ordered Ga₀.₇₅Al₀.₂₅As₀.₇₅Sb₀.₂₅ (P3m1), (10-10) in-plane biaxial strain of +2.4%; DFT-PBEsol; volume: 25 Å3/atom
B₂FeMo (Pmc2₁); DFT-PBEsol; volume: 9 Å3/atom
perovskite AlCTi₃; SevenNet-l3i5 (machine-learned potential); volume: 15 Å3/atom
wurtzite BrLi, uniaxial [1-100] strain of -1.5%; PET-MAD-S 1.6 (machine-learned potential); volume: 25 Å3/atom; vs measured: unstrained BrLi (Fm-3m): volume = 20.81 Å³/atom (diffraction)
CuFeMn₄O₈ (F-43m); CHGNet 0.3.0 (machine-learned potential) (remark: not the ground state); volume: 11 Å3/atom
Cr₅Fe₇Y (Imm2); DFT-PBE; volume: 12 Å3/atom
O₄TaTi (Cmmm); DFT-PBEsol; volume: 11 Å3/atom
LaLuO₆Sc₂ (P4/mmm); MACE-MPA-0 (machine-learned potential); volume: 13 Å3/atom
body-centered cubic Pt; DFT-PBEsol; volume: 15 Å3/atom; vs measured: Pt (Fm-3m): volume = 15.08 Å³/atom (diffraction)
HfN₅Nb₂Zr₂ (R3m), under 16 GPa; PET-OMAD-S (machine-learned potential); volume: 11 Å3/atom
AlSb (F-43m); DFT-PBE; volume: 30 Å3/atom; vs measured: volume = 28.86 Å³/atom (diffraction)
Ag2Bi (P6/mmm); DFT-PBEsol; volume: 21 Å3/atom
SiGa (I-4m2); MACE-MPA-0 (machine-learned potential); volume: 17 Å3/atom
Cu₃La₂O₆Y (C2/m); DFT-PBEsol; volume: 17 Å3/atom
ordered Hf₀.₅Zr₀.₂₅Ti₀.₂₅S₂ (P2/m), (001) in-plane biaxial strain of -2%; SevenNet-0+D3(BJ) (machine-learned potential); volume: 20 Å3/atom
Ag₂Au₃Sn (C2/m); MACE-MPA-0 (machine-learned potential); volume: 19 Å3/atom
ClH₂In (P6/mmm); DFT-PBE; volume: 16 Å3/atom
L12 Pt₃Sn; PW91; volume: 17 Å3/atom; vs measured: volume = 16.00 Å³/atom (diffraction)
C₂Ni₆ScTe₂ (Pm), (100) in-plane biaxial strain of +2.4%; MACE-MPA-0 (machine-learned potential); volume: 15 Å3/atom
Na2PtH6 (Fm-3m); DFT-PBEsol; volume: 11 Å3/atom
CO₂ (P3₁21); SevenNet-l3i5+D3(BJ) (machine-learned potential); volume: 8 Å3/atom; vs measured: CO2 (Pa-3): volume = 14.82 Å³/atom (150 K, diffraction)
MgZnO2 (I41/amd), -0.5% uniaxial strain along [100]; DFT-PBEsol; volume: 10 Å3/atom
FeGa2Te4 (P-42m), +1% biaxial strain in the (001) plane; DFT-PBE; volume: 31 Å3/atom
F₄H₄InN (I4/mcm); PBE+D3(BJ); volume: 11 Å3/atom